At the DFT (PBEsol) level, C1 Co1 N2 [P63/mmc, no. 194] shows a V/N of 9 Å^3/atom. When Li3 O4 V1 (Pmn21) is measured, the volume is 10.65 Å³/atom (diffraction). According to HSE06 hybrid DFT, Li3 O4 V1 [I-42m, no. 121] has a V/N of 11 Å^3/atom. At the HSE06 hybrid DFT level, Cr1 Sb2 Zr6 [P-62m, no. 189] (-0.5% strain applied along the [1-100] axis) shows a V/N of 21 Å^3/atom. According to PET-OMat-S (machine-learned potential), ordered Sr1.5Ca1.5Sn5 [C2, no. 5] has a V/N of 30 Å^3/atom. According to r2SCAN meta-GGA, F6 Ti1 Y1 [Fm-3m, no. 225] (biaxially strained by -1% in the (110) plane) (remark: doubtful: the cells may be in different spin or electronic states, so their differences needn't come from the stated change) has a V/N of 18 Å^3/atom. At the r2SCAN meta-GGA level, ordered Sc0.6Ga0.4N [I-4m2, no. 119] shows a V/N of 13 Å^3/atom. At the DFT (PBEsol) level, Cu2 Ni5 [Immm, no. 71] shows a V/N of 11 Å^3/atom. Experimentally, C18H8N4O2 (P21/c) at ambient pressure has a volume of 10.16 Å³/atom (296 K, diffraction). At the HSE06+D3(BJ) level, C18H8N4O2 [P21/c] (at 2 GPa) shows a V/N of 9 Å^3/atom. At the PET-OMat-S (machine-learned potential) level, As1 Fe1 Mn2 [F-43m, no. 216] (biaxially strained by +2% in the (110) plane) shows a V/N of 12 Å^3/atom. When unstrained Ba2BiSbO6 (R-3) is measured, the volume is 15.66 Å³/atom (diffraction). At the DFT (PBEsol) level, rhombohedral double perovskite Ba2BiSbO6 (biaxially strained by +1% in the (0001) plane) shows a V/N of 16 Å^3/atom. According to HSE06 hybrid DFT, As1 C1 Cr4 Zn2 [P-3m1, no. 164] (remark: doubtful: the cell isn't fully relaxed) has a V/N of 14 Å^3/atom. According to MACE-MPA-0 (machine-learned potential), La1 Na1 O6 Zr2 [R3, no. 146] has a V/N of 14 Å^3/atom. At the r2SCAN meta-GGA level, F8 Na2 U1 [I4/mmm, no. 139] (biaxially strained by +3.6% in the (001) plane) shows a V/N of 15 Å^3/atom. When unstrained Se2 Ta1 (P63/mmc) is measured, the volume is 21.75 Å³/atom (diffraction). At the rVV10 level, Se2 Ta1 [Fmm2, no. 42] (biaxially strained by +2% in the (010) plane) shows a V/N of 24 Å^3/atom. According to r2SCAN meta-GGA, C1 Ge1 Si5 Sn1 [P222, no. 16] (-1.5% strain applied along the [001] axis) has a V/N of 19 Å^3/atom. Experiment gives C1 W1 (P-6m2) a volume of 10.32 Å³/atom (diffraction). At the DFT (PBEsol) level, C1 W1 [P4/nmm, no. 129] shows a V/N of 10 Å^3/atom.